Simulation summary

cubic PbTiO3 (space group Pm-3m), at 12 GPa | PBEsol | calculated lowest direct band-gap energy E_dir: 1.434 eV
TiGe2TaO6 (space group Fm-3m), at 4 GPa | SevenNet-l3i5 (machine-learned potential) | cell volume per atom: 12.2 Å³ per atom
ScN (space group P63mc), on the lattice of GaN | HSE06 | calculated lowest direct band-gap energy E_dir: 4.377 eV; vs experiment: unstrained ScN (rock-salt, Fm-3m): smallest direct gap 2.1 eV
NiCoHfY (space group #26), uniaxial strain ε = +2.4% along [100] | PBEsol | N(E) within ~0.2 eV of EF: 0.706 states/eV per atom | strain energy per atom: 1.664 meV per atom | uniaxial stress σ (positive in tension): 1.475 GPa
SnGe3Si2N8 (space group #6), +1.5% biaxial strain parallel to (001) | LDA | CBM effective mass: 0.32 m_0
Pd6TlBBi (space group #174) | PBEsol | cell volume per atom: 15.7 Å³ per atom
lanthanum disilicate (space group #227), ε = -2.4% along [001], all other strain components zero | MACE-MPA-0+D3(BJ) (machine-learned potential) | softest optical mode frequency at q = 0 (negative if unstable): 52.19 cm-1
VAu2CS (space group #187) | SevenNet-0 (machine-learned potential) (remark: doubtful: it relaxed to a cell whose proportions differ from the given one's by over 8%; without LO-TO splitting) | ω_max(Γ): 503 cm-1
HZO (space group #59) | LDA | formation energy from the elements: -3.90 eV per atom
GaAsS2Se2 (space group #6) | PBE+D3(BJ) | ρ_calc: 4.910 g/cm³ | average nearest-neighbour interatomic distance: 2.470 Å | lattice parameter a: 5.902 Å | b: 3.465 Å | lattice constant c: 6.064 Å | conventional-cell β: 90.08 deg
cubic CsPbF3 (space group Pm-3m) | PBE | cell volume per atom: 23.6 Å³ per atom; vs experiment: volume 22.12 Å³/atom (diffraction)
CoMgPCl (space group #119) | PBE (remark: not the ground state) | formation energy from the elements: -0.40 eV per atom
ZnCd2Cl6 (space group #164), ε = +4.5% along [11-20], all other strain components zero | PBE | calculated lowest direct band-gap energy E_dir: 3.619 eV
MnCrK2F10 (space group #26) | PBE+U | magnetization M: 0.36 μB/atom
Al3Ga2Sb5 (space group #44), -1.5% biaxial strain parallel to (100) | r2SCAN | mh* (harmonic average over directions): 0.175 m_0 | strain energy per atom: 5.042 meV per atom | average in-plane stress (tensile positive): -1.825 GPa
purple plague (AuAl2) (space group #225), uniaxial strain ε = -0.75% along [001] | PET-OMat-S (machine-learned potential) | softest optical mode frequency at q = 0 (negative if unstable): 200.6 cm-1